[HSE06] LaGe₂TaO₈ [I4̄m2, no. 119]: calculated bandgap = 4.73 eV
[r²SCAN] RbClF [I4/mmm, no. 139], lattice fixed to that of KClF: calculated bandgap = 3.39 eV
[PBEsol] B₂CTe [I4̄2d, no. 122] (remark: doubtful: the gap is so narrow that the bands may be crossed or inverted): calculated bandgap = 0.09 eV
[B3LYP+SOC] Mg7S5SeTe [R3m]: calculated bandgap = 0.94 eV
[HSE06] MgZn₅Se₆ [P3m1, no. 156]: calculated bandgap = 2.55 eV
[HSE06+D3] C₅N₄ [R3c, no. 161]: calculated bandgap = 7.66 eV
[HSE06] Mn3GaN [Pm-3m]: calculated bandgap = 0.00 eV
[HSE06] Cs₂RbMg₃H₉ [R3̄m, no. 166]: calculated bandgap = 3.81 eV
[PBEsol] AgTlS₂ [P4̄m2, no. 115]: calculated bandgap = 0.00 eV; vs experimental value: AgTlS2 (phase not stated): band gap 1.1 eV
[HSE06] BaSe₃ [P4̄2₁m, no. 113]: calculated bandgap = 1.91 eV; vs experimental value: band gap 1.6 eV (powder, optical absorption edge)
[HISS] rhombohedral BaTiO3 [R3m]: calculated bandgap = 4.77 eV; vs experimental value: BaTiO3 (tetragonal, P4mm): band gap 3.2 eV
[r2SCAN-L] TiNBr [R3̄m, no. 166], ε_[112̄0] = -3%, uniaxial: calculated bandgap = 0.66 eV